Simulation summary

monoclinic In4PAsSb2 (Cm), biaxially strained by +3% in the ordered crystal's own (001) plane by DFT (r2SCAN) -> DOS near EF (about ±0.4 eV) 0.044 states/eV per atom
R8 Ge (R-3), Sn at a substitutional site (Sn_Ge) (site 1 of 2), Sn doping level: 6.25% by DFT (PBEsol) -> DOS near EF (about ±0.4 eV) 0.177 states/eV per atom
rhombohedral Ru4CuAg3 (R-3m) by DFT (PBE) -> DOS near EF (about ±0.4 eV) 1.213 states/eV per atom
rhombohedral RuCuAl4 (R-3m) by DFT (r2SCAN) -> DOS near EF (about ±0.4 eV) 0.373 states/eV per atom
orthorhombic CsLaSi4 (C2221) by DFT (r2SCAN) -> DOS near EF (about ±0.4 eV) 0.248 states/eV per atom
trigonal SiSn (P3m1) by DFT (PBE) -> DOS near EF (about ±0.4 eV) 0.159 states/eV per atom
tetragonal CsRb (P4/mmm), neutral vacant Rb site (Vac_Rb), 32-atom simulation cell by DFT (PBE) -> DOS near EF (about ±0.4 eV) 1.031 states/eV per atom
Ba2CuHgS4 (P4/mmm), neutral Cu vacancy, 32-atom cell by DFT (PBE) (remark: doubtful) -> DOS near EF (about ±0.4 eV) 0.185 states/eV per atom
trigonal TaWS4 (P-3m1), neutral vacant S site (Vac_S) (site 1 of 4), 36-atom simulation cell by LAK -> DOS near EF (about ±0.4 eV) 0.250 states/eV per atom
Mn3Fe2RuAs3 (Amm2) by PBE+rVV10L -> DOS near EF (about ±0.4 eV) 0.571 states/eV per atom, spin polarization around the Fermi energy -35.73 %, largest atomic spin magnetic moment 3.234 μB
2H-BaCoO3 by optB88-vdW -> DOS near EF (about ±0.4 eV) 0.458 states/eV per atom, spin polarization around the Fermi energy -69.64 %, largest atomic spin magnetic moment 0.778 μB; vs observed: ordered moment = 0.53 μB (hexagonal, chains of face-sharing CoO6 octahedra, for Co, neutron powder diffraction)
monoclinic Ti3ZrS8 (P2/m) by PBE+D3(BJ) -> DOS near EF (about ±0.4 eV) 0.180 states/eV per atom
α-MgPd3 (I4/mmm) by PBE+SOC (remark: doubtful) -> DOS near EF (about ±0.4 eV) 0.703 states/eV per atom
hexagonal Ta3WN4 (P-6m2), Bi substituting for Ta (Bi_Ta) (site 2 of 2), 1 in every 12 substituted by AM05 -> DOS near EF (about ±0.4 eV) 0.249 states/eV per atom
tetragonal Fe2PtNi9 (P4/mmm) by DFT (LDA) -> DOS near EF (about ±0.4 eV) 1.082 states/eV per atom, spin polarization around the Fermi energy -50.39 %, largest atomic spin magnetic moment 2.759 μB
TiTaNb2C2 (P3m1), neutral Ti vacancy, 24-atom cell by DFT (PBEsol) -> DOS near EF (about ±0.4 eV) 0.568 states/eV per atom
CuIrO3 (R-3c) by WC -> DOS near EF (about ±0.4 eV) 0.754 states/eV per atom
Ni2Al5 (P63/mmc), Co substituting for Ni (9-fold site), 1 in 8 by DFT (r2SCAN) -> DOS near EF (about ±0.4 eV) 0.331 states/eV per atom
trigonal In2GaTe2Se (P3m1), Si substituting for Ga (Si_Ga), 1 in every 4 substituted by DFT (r2SCAN) -> DOS near EF (about ±0.4 eV) 0.362 states/eV per atom
orthorhombic PtSi(010) slab, 7.3-Å-thick slab by DFT (PBE) -> DOS near EF (about ±0.4 eV) 0.413 states/eV per atom
cubic Ru2P (Fm-3m), Ni substituting for Ru (Ni_Ru), 1 in every 16 substituted by vdW-DF-cx -> DOS near EF (about ±0.4 eV) 1.061 states/eV per atom
rhombohedral Y2TeSe (R-3m) by DFT (PBEsol) -> DOS near EF (about ±0.4 eV) 0.434 states/eV per atom
tetragonal HfZrTi2N4 (I-4m2), vanadium substituting for Ti (site 2 of 2), 1 in every 8 substituted by DFT (r2SCAN) -> DOS near EF (about ±0.4 eV) 0.443 states/eV per atom, total spin magnetic moment of the cell 0.002 μB, largest atomic spin magnetic moment 0.000 μB
GaAlNP (Pmm2), Cd substituting for Ga, 1 in 8 by DFT (r2SCAN) -> DOS near EF (about ±0.4 eV) 0.106 states/eV per atom
D022 NbAl3, Ga substituting for Al (Ga_Al) (site 2 of 2), 1 in every 27 substituted by DFT (PBEsol) -> DOS near EF (about ±0.4 eV) 0.158 states/eV per atom
tetragonal CaPd2As2 (P4/mmm) by WC -> DOS near EF (about ±0.4 eV) 0.426 states/eV per atom
WB4 (Immm), C substituting for B, under +1.5% of biaxial strain in the (001) plane, 1 in 32 by r2SCAN+SOC -> DOS near EF (about ±0.4 eV) 0.109 states/eV per atom
orthorhombic Ag6AlSb (Pmm2) by DFT (PBEsol) -> DOS near EF (about ±0.4 eV) 0.251 states/eV per atom
hexagonal WNbO4 (P-6m2) by r2SCAN+rVV10 (remark: doubtful) -> DOS near EF (about ±0.4 eV) 0.323 states/eV per atom
orthorhombic Zr6CN5 (Cmmm), O substituting for N (O_N) (site 3 of 3), O doping level: 20% by DFT (PBE) -> DOS near EF (about ±0.4 eV) 0.348 states/eV per atom
rhombohedral Mg4AlSb (R-3m), neutral vacant Mg site (Vac_Mg) (10-fold site), 24-atom simulation cell by DFT (PBE) (remark: doubtful) -> DOS near EF (about ±0.4 eV) 0.264 states/eV per atom
monoclinic Hf2SSeTe2 (Cm) by PBE+D3(BJ) -> DOS near EF (about ±0.4 eV) 0.199 states/eV per atom